Computed values

We ran DFT (PBEsol) on monoclinic Li3H3ICl2Br3 [Cm] and found that its average volume per atom is 23.3 A^3/atom.
When rhombohedral CuPtF6 [R-3] is calculated with r2SCAN+rVV10, the average volume per atom is 11.7 A^3/atom. In the lab, CuPtF6 (P-1) shows a volume of 12.28 Å³/atom (diffraction).